Computed values

1. In2O (space group Pn-3m): DFT-PBEsol (remark: without LO-TO splitting) highest-frequency Γ mode without LO–TO splitting 319 cm-1
2. CdZnTe2 (space group P3m1): HSEsol theoretical band gap E<sub>g</sub> 1.54 eV
3. LuGaO<sub>3</sub> (space group P6<sub>3</sub>/mmc, No. 194), under uniaxial strain of -1.2% in the [1-100] direction: DFT-PBEsol minimum optical phonon frequency ω<sub>min</sub> at the Γ point (imaginary modes negative) 72.67 cm-1
4. TiGe3O8 (space group C2/m), +2% biaxial strain in the (010) plane: PET-OMAD-S+D3(BJ) (machine-learned potential) atomic volume 9.8 Å3/atom
5. Pb3SnRu2O9 (space group P4/mmm), +1.5% biaxial strain in the (110) plane: SevenNet-0 (machine-learned potential) strain energy 3.908 meV atom⁻¹, average in-plane stress (tensile positive) 3.137 GPa
6. NiAs-type BaO: vdW-DF theoretical band gap E<sub>g</sub> 2.49 eV; vs measured: BaO (rocksalt, Fm-3m): band gap = 4.0 eV
7. face-centered cubic Ti: DFT-PBEsol D<sub>calc</sub> 4.780 g/cm³, mean nearest-neighbour distance 2.865 Å, cell parameter a 4.052 Å, average Ti-site bond length (12 nearest neighbors) 2.865 Å; vs measured: Ti (fcc, Fm-3m): a = 4.02 Å (film, nanostructure, nanocrystalline, initial growth stage, ion-beam sputtered); Ti (α, hcp, P63/mmc): density = 4.51 g/cm³ (293 K)
8. Hg2ZnS3 (space group I-4m2): Stillinger-Weber (force field) K<sub>0</sub> 75 GPa
9. NbAs (space group I41md), +3.6% uniaxial strain along [001]: DFT-PBE theoretical band gap E<sub>g</sub> 0.00 eV; vs measured: unstrained NbAs (I41md): band gap = 0 eV (metallic, no gap)
10. GdZnTl (space group P6<sub>3</sub>/mmc, No. 194): DFT-PBEsol atomic volume 22.6 Å3/atom
11. HgTe (space group F-43m): DFT-r2SCAN atomic volume 35.6 Å3/atom; vs measured: volume = 33.70 Å³/atom (diffraction)
12. SrCaHf2O6 (space group P4/mmm): revTPSS theoretical direct band gap 4.139 eV
13. Mg<sub>3</sub>PAs (space group Pmm2, No. 25), biaxially strained by +1.5% in the (010) plane: DFT-PBEsol minimum optical phonon frequency ω<sub>min</sub> at the Γ point (imaginary modes negative) 103.0 cm-1
14. AlB2N3 (space group Fmm2): rVV10 theoretical direct band gap 3.635 eV
15. TaTi<sub>5</sub>C<sub>4</sub>Si<sub>2</sub> (space group P-3m1, No. 164), shear strain of +4.5% between the [1-100] and [11-20] directions: DFT (LDA) electronic density of states near the Fermi level (within about 0.4 eV) 0.308 states/eV per atom, strain energy 10.77 meV atom⁻¹, shear stress τ 6.593 GPa
16. alpha-NiS: SevenNet-l3i5 (machine-learned potential) formation energy -0.28 eV per atom; vs measured: formation enthalpy = -92.8 kJ/mol (NiAs type, 298 K)
17. Sn4S5Se3 (space group Cm), -3% biaxial strain in the (001) plane: PET-MAD-S 1.6 (machine-learned potential) atomic volume 23.7 Å3/atom
18. ordered Hf<sub>1.5</sub>Ti<sub>0.5</sub>CN (space group P4mm, No. 99): MACE-MPA-0 (machine-learned potential) atomic volume 11.6 Å3/atom
19. BiSc<sub>2</sub>AlO<sub>6</sub> (space group R3, No. 146), keeping the BiFe<sub>2</sub>AlO<sub>6</sub> lattice: DFT-r2SCAN electron effective mass m* 0.87 m0
20. NiAl<sub>2</sub> (space group P-3m1, No. 164): SevenNet-0 (machine-learned potential) (remark: without LO-TO splitting) highest-frequency Γ mode without LO–TO splitting 393 cm-1
21. Sn<sub>3</sub>CGe<sub>2</sub> (space group I-4m2, No. 119), under uniaxial strain of +4.5% in the [110] direction: DFT-PBE electronic density of states near the Fermi level (within about 0.2 eV) 0.192 states/eV per atom, strain energy 10.40 meV atom⁻¹, uniaxial normal stress (compression negative) 3.021 GPa
22. Zn2SSe (space group P3m1), +2% uniaxial strain along [11-20]: DFT-PBE strain energy 1.965 meV atom⁻¹, uniaxial normal stress (compression negative) 1.507 GPa
23. Ba2AgSb (space group Fm-3m), +3% biaxial strain in the (001) plane: PBE+D3 (remark: doubtful; without LO-TO splitting) highest-frequency Γ mode without LO–TO splitting 107 cm-1
24. V<sub>2</sub>O<sub>5</sub> (space group I4/mmm, No. 139): DFT (LDA) electronic density of states near the Fermi level (within about 0.2 eV) 0.320 states/eV per atom